First-principles data

With PET-OMAD-S (machine-learned potential), we obtain for ordered Sn0.2Si0.8C in No. 156 (biaxially strained by -0.8% in the (0001) plane) a lowest optical phonon at the zone centre (negative if imaginary) of 94.51 cm⁻¹. With PBE, we obtain for SnGeSi2O8 in C2 a volume of 16.2 Å³ per atom. Calculations on cubic zinc monosulfide (biaxially strained by +3% in the (001) plane) with Stillinger-Weber (force field) yield a volume of 20.2 Å³ per atom. In the lab, unstrained ZnS (F-43m) shows a volume of 19.78 Å³/atom (diffraction). With MACE-MPA-0 (machine-learned potential), we obtain for HfZrN2 in Pmma an energy relative to the P-6m2 order of 12.01 meV/atom. With PET-OMAD-S (machine-learned potential), we obtain for ordered Ta2.5Nb0.5Sb in No. 115 a volume of 18.0 Å³ per atom. With HSE06@PBE, we obtain for rhombohedral germanium(II) telluride (biaxially strained by -1.6% in the (0001) plane) a calculated band gap of 0.45 eV. When unstrained GeTe (distorted rock salt, R3m) is measured, the band gap is 0.6 eV. Calculations on WTi3O8 in No. 12 (biaxially strained by +0.75% in the (010) plane) with LDA (remark: doubtful) yield an energy relative to the unstrained cell of 1.500 meV/atom and a mean in-plane stress, positive in tension of 3.133 GPa. Calculations on lithium metathioborate (LiBS2) in No. 156 (+2% [0001] uniaxial strain, lateral dimensions fixed) with r2SCAN yield an electron effective mass of 0.39 electron masses. Calculations on MnCoNi6 in No. 166 (pressure: 16 GPa) with r2SCAN yield a magnetic moment of 1.13 μB per atom. With PET-OMAD-S (machine-learned potential), we obtain for In10GaPb in C2 a formation energy of 0.03 eV per atom. With PBE, we obtain for ordered Si0.5Sn0.5 in No. 51 ([010] axis strained uniaxially by -3%) a volume of 27.2 Å³ per atom. Calculations on ordered AlAs0.5Sb0.5 in No. 156 with PET-OMat-S (machine-learned potential) yield an elastic constant C44 of 27.20 GPa.